Within r²SCAN+U, NaAl2WO6 (C2/c) is found to have a sizes of spin moments (with spin-orbit coupling, W) of 0.41 μB.

Within DFT-r2SCAN, InTa₅S₈ (C2/m, monoclinic) is found to have a mean interband ε2 from 800 to 2500 nm of 14.

Within DFT-r2SCAN, Zr₃Zn₂Al₄ (C2/m, monoclinic) is found to have a field gradient Vzz (Zn) of 2.92 ×10²¹ V/m², a field gradient's asymmetry (Zn) of 0.03, a quadrupole coupling size (Zn) of 8.60 MHz and a highest NQR line (Zn) of 2.58 MHz.

Within DFT-r2SCAN, UCoGe (P63/mmc) is found to have a magnetisation of 0.22 T and a spin polarisation at Fermi level of 90 %. When UCoGe (orthorhombic TiNiSi type, Pnma) is measured, the saturation moment per atom is 0.01967 μB (single crystal, 0 K, magnetization versus temperature).

Within r²SCAN+U, CoSb₂O₆ (P3̄1m, trigonal) is found to have an electron effective mass of 0.31 m_e.

Sr₂CaZn₂ (P4/mbm, tetragonal) was studied in DFT-r2SCAN, where its colour CIELAB (L*) equals 88, its colour CIELAB (a*) equals 2, its colour CIELAB (b*) equals 0.00 and its colour CIELAB (C*) equals 2.

Within DFT-r2SCAN, Rb₅SbO₅ (C2, monoclinic) is found to have a formation energy of -1.50 eV/atom.

Tb₅Au₂Sb (I4/mcm, tetragonal) was studied in DFT-r2SCAN, where its interband ε2 (0.5 eV) equals 57, its interband ε2 (0.75 eV) equals 45, its interband ε2 (1 eV) equals 37, its interband ε2 (1.25 eV) equals 28, its interband ε2 (1.5 eV) equals 20 and its interband ε2 (2 eV) equals 12.

Within DFT-r2SCAN, Ba₂Ga₂Al (C2/m, monoclinic) is found to have a mean interband ε2 from 800 to 2500 nm of 26.

C₁₆H₁₁AgF₂N₃O₂P (P1̄, triclinic) was studied in r²SCAN+rVV10, where its mean Bader basin volume (Ag) equals 20.6 Å³, its mean Bader basin volume (C) equals 11.0 Å³, its mean Bader basin volume (P) equals 3.0 Å³, its mean Bader basin volume (O) equals 18.8 Å³, its mean Bader basin volume (N) equals 16.0 Å³ and its mean Bader basin volume (H) equals 6.3 Å³.

Within DFT-HSE06, C₁₂H₁₄Cl₄N₄O₂Pt (P1̄, triclinic) is found to have a calculated least direct gap of 2.79 eV, a calculated band gap with spin-orbit coupling of 2.47 eV and a calculated least direct gap with spin-orbit coupling of 2.48 eV.

Within DFT-r2SCAN, SrVF₇ (P2₁/m, monoclinic) is found to have a bulk modulus of 57 GPa.

Within r²SCAN+rVV10, CH₄LiO₃P (P2₁/c, monoclinic) is found to have an electron effective mass of 0.63 m_e.

Hf₄Zr₄In₃ (Immm, orthorhombic) was studied in DFT-r2SCAN, where its resistivity times mean free path along worst axis equals 83.4 ×10⁻¹⁶ Ω m².

Within DFT-r2SCAN, Pd₄Pt₂Au (C2/m, monoclinic) is found to have an elastic constant (C11) of 271 GPa, an elastic constant (C12) of 184 GPa, an elastic constant (C13) of 156 GPa, an elastic constant (C22) of 223 GPa, an elastic constant (C23) of 170 GPa and an elastic constant (C33) of 246 GPa.

BaBe2(BO3)2 (C2/c) was studied in DFT-r2SCAN, where its electron effective mass equals 0.71 m_e.